Simulation summary

BLYP predicts that HfGeO$_{4}$ (hafnium germanate) (space group Cmmm, orthorhombic) (+1.8% shear deformation between [001] and [100]) has a lowest optical phonon frequency at Γ (imaginary shown as negative) of 136.8 1/cm.
MACE-MPA-0 (machine-learned potential) predicts that ScCu2InO4 (space group P-3m1) (+1% biaxial strain in the (0001) plane) has a lowest optical phonon frequency at Γ (imaginary shown as negative) of 35.51 1/cm.
PET-OMAD-S (machine-learned potential) predicts that Lu$_{3}$C$_{2}$I (space group P$\bar{3}$m1, trigonal) has a lowest optical phonon frequency at Γ (imaginary shown as negative) of 62.00 1/cm.
PBEsol gives Mg$_{3}$NH$_{3}$ (space group Pm$\bar{3}$m, cubic) a lowest optical phonon frequency at Γ (imaginary shown as negative) of 186.9 1/cm and a mean electronic dielectric constant ε$_{∞}$ of 4.691.
PET-MAD-S 1.6 (machine-learned potential) predicts that LiFeP (space group P4/nmm) (-3% uniaxial strain along [001]) has a lowest optical phonon frequency at Γ (imaginary shown as negative) of 249.8 1/cm.
SevenNet-0 (machine-learned potential) predicts that YPbPS (space group P4/mmm, tetragonal) (ε$_{biax}$ = -1.2% in the (001) plane) has a lowest optical phonon frequency at Γ (imaginary shown as negative) of 52.39 1/cm.
PET-OMAD-S (machine-learned potential) predicts that Ba3GeSe4 (space group P4/mmm) has a lowest optical phonon frequency at Γ (imaginary shown as negative) of -134.4 1/cm.
MACE-MPA-0 (machine-learned potential) gives BNbC2 (space group R3m) (remark: doubtful: it relaxed to a cell whose proportions differ from the given one's by over 8%) a lowest optical phonon frequency at Γ (imaginary shown as negative) of -99.13 1/cm.
PBE+D3(BJ) gives WMoO$_{4}$ (space group P$\bar{6}$m2, hexagonal) (ε$_{biax}$ = -1% in the (0001) plane) a lowest optical phonon frequency at Γ (imaginary shown as negative) of 25.86 1/cm.
LDA predicts that GaAlN$_{2}$ (space group P3m1, trigonal) (uniaxial [11$\bar{2}$0] strain of -0.75%) has a lowest optical phonon frequency at Γ (imaginary shown as negative) of 182.4 1/cm, a mean electronic dielectric constant ε$_{∞}$ of 4.996 and a directionally averaged long-wavelength refractive index of 2.235. In the lab, Al0.5Ga0.5N (alloy, P63mc) shows an electronic permittivity of 4.4 (film, in the basal plane, infrared ellipsometry).
SevenNet-0 (machine-learned potential) predicts that Mg$_{2}$HfZrO$_{6}$ (space group I4/m, tetragonal) has a lowest optical phonon frequency at Γ (imaginary shown as negative) of -280.7 1/cm.
MACE-MPA-0 (machine-learned potential) predicts that WNbCo$_{4}$ (space group F$\bar{4}$3m, cubic) has a lowest optical phonon frequency at Γ (imaginary shown as negative) of 55.57 1/cm.
PBE predicts that hexagonal lanthanum(III) oxide (space group P$\bar{3}$m1, trigonal) (uniaxial [0001] strain of +1%) has a lowest optical phonon frequency at Γ (imaginary shown as negative) of 96.22 1/cm, a mean electronic dielectric constant ε$_{∞}$ of 4.742, a directionally averaged long-wavelength refractive index of 2.178 and a n$_{e}$ − n$_{o}$ of -0.035. When unstrained La2O3 (P-3m1) is measured, the electronic permittivity is 4 (from refractive index squared) and the refractive index is 2.03 (at 589 nm, only one index listed).
SevenNet-0 (machine-learned potential) predicts that WNb$_{2}$CrN$_{4}$ (space group P$\bar{3}$m1, trigonal) (remark: not the ground state) has a lowest optical phonon frequency at Γ (imaginary shown as negative) of -136.9 1/cm.
SevenNet-l3i5 (machine-learned potential) gives CoAl$_{3}$ (space group Pm$\bar{3}$m, cubic) (uniaxial [111] strain of -2.4%) a lowest optical phonon frequency at Γ (imaginary shown as negative) of 133.0 1/cm.
r2SCAN predicts that TaAs (space group I41md) has a lowest optical phonon frequency at Γ (imaginary shown as negative) of 123.3 1/cm.
PBEsol gives dhcp aluminium (space group P6$_{3}$/mmc, hexagonal) (ε$_{biax}$ = +2% in the (0001) plane) a lowest optical phonon frequency at Γ (imaginary shown as negative) of 88.97 1/cm.
GFN1-xTB (tight binding) predicts that BN (boron nitride) (space group P$\bar{6}$m2, hexagonal) (uniaxial [11$\bar{2}$0] strain of -1%) has a lowest optical phonon frequency at Γ (imaginary shown as negative) of 10.68 1/cm.
MACE-MPA-0+D3(BJ) (machine-learned potential) predicts that Al$_{4}$Te$_{2}$SeS (space group P3m1, trigonal) (under an applied pressure of 4 GPa) has a lowest optical phonon frequency at Γ (imaginary shown as negative) of 35.91 1/cm.
PBE predicts that chalcopyrite silver aluminum ditelluride (ε$_{biax}$ = +0.75% in the (001) plane) has a lowest optical phonon frequency at Γ (imaginary shown as negative) of 31.20 1/cm.
PET-OMAD-S (machine-learned potential) gives TeP$_{2}$ (space group P6$_{3}$/mmc, hexagonal) (remark: doubtful: it relaxed to a cell whose proportions differ from the given one's by over 8%) a lowest optical phonon frequency at Γ (imaginary shown as negative) of -39.45 1/cm.
PET-OMat-S (machine-learned potential) gives Sc$_{2}$BN$_{3}$ (space group P6$_{3}$mc, hexagonal) a lowest optical phonon frequency at Γ (imaginary shown as negative) of -294.1 1/cm.
r2SCAN gives chalcopyrite magnesium silicon nitride (space group I$\bar{4}$2d, tetragonal) ((001) plane strained biaxially by -3.6%, remaining dimensions unchanged) a lowest optical phonon frequency at Γ (imaginary shown as negative) of 329.4 1/cm.
PBEsol gives zinc-blende InP (space group F-43m) (+1.6% uniaxial strain along [001]) a lowest optical phonon frequency at Γ (imaginary shown as negative) of 293.4 1/cm.